Calculated properties

TbZrVO₆ in P1̄, NSP calculation
functional: DFT (r2SCAN)
E_form: -3.4 eV/atom

ScGe3N5 in P21/m
functional: DFT (r2SCAN)
crystal density: 4.97 g/cm3
decomposition energy ΔE_d (compound minus competing phases): 52 meV per atom
cohesive energy: 4.96 eV/atom

Li₂Rh₂Zn₂B in I4/mmm
functional: DFT (r2SCAN)
crystal density: 5.45 g/cm3
decomposition energy ΔE_d (compound minus competing phases): 181 meV per atom
cohesive energy: 3.58 eV/atom
DOS at E_F: 0.25 per eV per atom

W2O5 in P2/m
functional: r2SCAN+U
crystal density: 7.89 g/cm3
decomposition energy ΔE_d (compound minus competing phases): 46 meV per atom
DOS at E_F: 0.13 per eV per atom

MnAuSi₂ in Pmm2
functional: DFT (r2SCAN)
E_form: -0.1 eV/atom

Be2AlCN in P3m1
functional: DFT (r2SCAN)
crystal density: 3.16 g/cm3
decomposition energy ΔE_d (compound minus competing phases): 195 meV per atom
cohesive energy: 5.35 eV/atom

La₂V₂Ge₃ in C2/m
functional: DFT (r2SCAN)
largest local moment: 1.34 μ_B
μ_0M_s: 0.00 T
magnitude of the spin polarization at the Fermi level: 0.00 %

Bi₂FePdO₆ in P1
functional: r2SCAN+U+rVV10
magnetic moment: 0.0 μ_B/atom

Pa₂GaC₂ in I4/mmm
functional: DFT (r2SCAN)
atomic volume: 16 Å^3/atom

AuCrGeTe₅ in Pm
functional: r2SCAN+rVV10
largest local moment: 3.19 μ_B
μ_0M_s: 0.00 T
magnitude of the spin polarization at the Fermi level: 17 %
energy advantage of parallel spin alignment over the best alternative arrangement: -31.7 meV per magnetic atom

TiAu₆ in C2/m
functional: DFT (r2SCAN)
E_form: -0.2 eV/atom

Nb₂ReCoB₃ (131) in Cmcm
functional: DFT (r2SCAN)
work function Φ: 4.4 eV

Cu2Sb-type MnAlGe in P4/nmm, (111) surface
functional: DFT-PBEsol
work function Φ: 4.4 eV

AlTaWO₇ in C2, NSP calculation
functional: r2SCAN+rVV10
crystal density: 7.82 g/cm3
cohesive energy: 6.87 eV/atom

NbMoMn₃P₅ in R3m
functional: r2SCAN+rVV10
remark: the magnetic order is undecided
largest local moment: 3.16 μ_B
μ_0M_s: 0.00 T
magnitude of the spin polarization at the Fermi level: 0.00 %
energy advantage of parallel spin alignment over the best alternative arrangement: -58 meV per magnetic atom

NiAl3O4(OH)4 in P-1
functional: DFT (r2SCAN)
magnetic moment: 0.1 μ_B/atom

iron ditelluride (FeTe₂) in C2/m, double counting: fixed, bands: r2scan, kelvin: 600
functional: r2SCAN+DMFT at 600 K with a fixed double counting, paramagnetic
charge gap of the paramagnetic DMFT solution: 0.0 eV
largest long-lived local moment along one axis in paramagnetic DMFT: 0.85 μ_B
maximum DMFT instantaneous local moment √⟨m_z²⟩: 1.78 μ_B
experiment: FeTe2 (Pnnm): band gap 0.35 eV (electrical transport)

Hg3Bi2P4 in P31m
functional: r2SCAN+rVV10
calculated band gap E_g: 0.4 eV

AcIrP in P2₁3
functional: hybrid DFT (HSE06)
calculated band gap E_g: 0.0 eV

CaZr₅C₃ in P2₁/m
functional: DFT (r2SCAN)
calculated band gap E_g: 0.0 eV

Mn3CoSb5 in P3m1
functional: r2SCAN+rVV10
atomic volume: 21 Å^3/atom

CuAl2SbO6 in I41/amd
functional: r2SCAN+rVV10
crystal density: 5.09 g/cm3
decomposition energy ΔE_d (compound minus competing phases): 247 meV per atom
cohesive energy: 5.27 eV/atom

NiNbF₈ in P1̄
functional: r2SCAN+U+rVV10
remark: the magnetic order is undecided
largest local moment: 0.97 μ_B
μ_0M_s: 0.09 T
energy advantage of parallel spin alignment over the best alternative arrangement: 0.0 meV per magnetic atom

ReTc₃ (211) in Pm3̄n
functional: DFT-PBEsol
work function Φ: 4.7 eV

Co2Rh in Fd-3m
functional: DFT (r2SCAN)
largest local moment: 2.11 μ_B
μ_0M_s: 1.57 T
magnitude of the spin polarization at the Fermi level: 62 %
energy advantage of parallel spin alignment over the best alternative arrangement: 225 meV per magnetic atom

La₂CuSiN₄ in P1̄
functional: DFT (r2SCAN)
remark: the magnetic order is undecided
largest local moment: 0.08 μ_B
μ_0M_s: 0.00 T
magnitude of the spin polarization at the Fermi level: 18 %
energy advantage of parallel spin alignment over the best alternative arrangement: 0.0 meV per magnetic atom

Ru₂O₅ in Cmmm, double counting: following, bands: r2scan, kelvin: 600
functional: r2SCAN+DMFT at 600 K, paramagnetic
charge gap of the paramagnetic DMFT solution: 0.0 eV
m*/m_band (DMFT): 1.27
γ_DMFT per f.u.: 15.0 mJ/(mol K²)
largest long-lived local moment along one axis in paramagnetic DMFT: 0.32 μ_B
maximum DMFT instantaneous local moment √⟨m_z²⟩: 1.66 μ_B

NiPdF₄ in P1̄
functional: r2SCAN+U
magnetic moment: 0.0 μ_B/atom

Mn₃InGaAs₄ in P2₁/m
functional: r2SCAN+rVV10
remark: the magnetic order is undecided
magnetic moment: 1.2 μ_B/atom

V₂CS₂ in R3̄m
functional: DFT (r2SCAN)
magnetic moment: 0.0 μ_B/atom

HgMoSe₂ in P6̄m2
functional: r2SCAN+rVV10
E_form: -0.5 eV/atom

Nb2V5MnSiB4 in I4cm
functional: DFT (r2SCAN)
atomic volume: 11 Å^3/atom